We ran MACE-MPA-0 (machine-learned potential) on LaInOTe [R3m, no. 160] and found that its ΔH$_f$ is -1.8 eV per atom.
When B2 MgGd [Pm-3m, no. 221] is calculated with PBE (remark: doubtful), the density of states within about 0.2 eV of the Fermi energy is 1.119 states/eV per atom and the spin polarization near E$_F$ is -11.23 %.
When TaTi$_2$VO$_8$ [Cm, no. 8] is calculated with LDA+U, the largest single-site spin moment (m$_{max}$) is 1.788 μB.
When WMoS2Te2 [P-6m2] (at 6 GPa) is calculated with HSE06 (remark: doubtful: the step to a band edge, which was taken from another method's bands, may not hold here), the computed E$_g$ is 0.3 eV.
When ScAu$_2$ [I4/mmm, no. 139] is calculated with PET-OMat-S (machine-learned potential), the mean atomic volume is 19 A^3/atom.
We ran PBE on TiCuAl$_2$ [Imm2, no. 44] (+4.5% strain along the [010] axis, no transverse cell relaxation) and found that its density of states within about 0.2 eV of the Fermi energy is 0.874 states/eV per atom, its mean Fermi velocity ⟨v$_F$⟩ is 3.423 10⁵ m/s and its elastic strain energy is 18.25 meV atom⁻¹.
We ran PBEsol on K$_2$TaNbO$_6$ [Fm-3m, no. 225] and found that its arithmetic mean of the Voigt and Reuss shear moduli is 123.8 GPa, its modulus of elasticity (Hill average) is 307.2 GPa, its elastic stiffness constant C$_{11}$ is 434.8 GPa, its elastic stiffness constant C$_{12}$ is 78.11 GPa and its elastic stiffness constant C$_{44}$ is 96.67 GPa.
We ran PBE on NiCoIn [P6$_3$/mmc, no. 194] (pressurized to 16 GPa) (remark: doubtful) and found that its largest single-site spin moment (m$_{max}$) is 0.131 μB.
We ran CHGNet 0.3.0 (machine-learned potential) on rutile TiO$_2$ (-1% strain applied along the [100] axis) and found that its mean atomic volume is 11 A^3/atom. In the lab, unstrained TiO2 (P42/mnm) shows a volume of 10.39 Å³/atom (diffraction).
When a nanosheet of ZrPb$_3$S$_8$ is calculated with HSE06, the computed E$_g$ is 0.7 eV.
We ran PBEsol on B4AlNP4 [R3m] and found that its ΔH$_f$ is -0.6 eV per atom.
We ran r2SCAN on AuCa2N [Fm-3m] (at 10 GPa) and found that its computed E$_g$ is 0.5 eV.